How well do first-principles methods describe Heusler LuPd2In?

### Lattice constant a
| source | value | notes |
|---|---|---|
| GGA-PBEsol | 6.619 Å | calculated |
| lab | 6.635 Å | powder X-ray diffraction |